antifluorite Mg2Ge (Fm-3m)
functional: BLYP
lattice constant a: 6.471 Å
measured: a = 6.384 Å (antifluorite)

B2 TiCo
functional: r²SCANh
isotropic shear modulus: 106 GPa
isotropic Young's modulus: 259 GPa
isotropic Poisson's ratio: 0.223
elastic constant C11: 286 GPa
elastic constant C12: 91.1 GPa
elastic constant C13: 91.1 GPa
measured: shear modulus = 54 GPa, Young's modulus = 143 GPa, C11 = 203 GPa (rectangular parallelepiped resonance), C12 = 129 GPa (rectangular parallelepiped resonance)